First-principles data

α-Si3N4, +2.4% axial strain along [0001] at fixed cross-section | PBEsol | calculated smallest direct gap: 4.705 eV [lab value: unstrained Si3N4 (P31c): optical gap = 5.6 eV (powder, diffuse reflectance edge)]
Sb2Te3, nanosheet, uniaxial ΔL/L0 = +4% along the in-plane direction orthogonal to a shortest lattice vector | HSE06@PBE | calculated smallest direct gap: 1.157 eV